{"formula": "FeWBr3Cl3(001) surface", "sg": "Pmma, No. 51", "xc": "r²SCAN+U+rVV10", "remark": "perhaps lowered by a distortion", "γ_surf [J/m²]": 0.1}
{"formula": "AuSnF3", "sg": "P21, No. 4", "xc": "r²SCAN+rVV10", "total magnetic moment per atom [Bohr magnetons per atom]": 0.0}
{"formula": "MgSc2S4", "sg": "P2/m, No. 10", "experiment": "MgSc2S4 (Fd-3m): band gap = 3.0 eV (powder, 300 K, optical)", "xc": "r2SCAN meta-GGA", "calculated band gap [eV]": 1.4}
{"formula": "Fe3Ni", "sg": "Fm-3m", "case": "(111) surface", "xc": "r2SCAN meta-GGA", "γ_surf [J/m²]": 2.6}
{"formula": "Ag3GaSnO5", "sg": "P2/c", "xc": "r²SCAN+rVV10", "formation energy per atom [eV per atom]": -1.2}
{"formula": "MgPtF5", "sg": "P1, No. 1", "xc": "HSE06 hybrid DFT", "calculated Eg (direct) [eV]": 2.35}
{"formula": "Zn3AlCrN4", "sg": "P3m1, No. 156", "xc": "r2SCAN meta-GGA", "cell volume per atom [A^3/atom]": 11}
{"formula": "GaSn2Sb", "sg": "P3m1", "xc": "r²SCAN+rVV10", "formation energy per atom [eV per atom]": 0.0}
{"formula": "Mn3CrTe6", "sg": "P-31c", "xc": "r2SCAN meta-GGA", "maximum local magnetic moment [μ_B]": 4.16, "μ_0M_s [T]": 0.67, "magnitude of the spin polarization at the Fermi level [%]": 94, "FM stabilisation energy against the most favourable competing order [meV per magnetic atom]": 85}
{"formula": "Y5Ni2", "sg": "C2/c", "case": "(20-1) surface, no spin", "xc": "r2SCAN meta-GGA", "work function Φ [eV]": 3.2}
{"formula": "In6O8(O2)", "sg": "R-3", "xc": "r2SCAN meta-GGA", "calculated band gap [eV]": 0.2}
{"formula": "CrTi3Se6S2", "sg": "P-3m1, No. 164", "xc": "r²SCAN+rVV10", "formation energy per atom [eV per atom]": -1.2}